Simulation summary

Calculations on the La_{Ta} defect in wolframite-type GaTaO4 (site fraction 1/8) with HSE yield a calculated max. energy gap near EF of 3.350 eV, a calculated occupied-unoccupied gap of 0.830 eV, a total magnetic moment per cell of 2 Bohr magnetons and a max. atomic spin moment ms of 0.459 Bohr magnetons. Experimentally, undoped GaTaO4 (P2/c) has a band gap of 4.61 eV (powder, diffuse reflectance).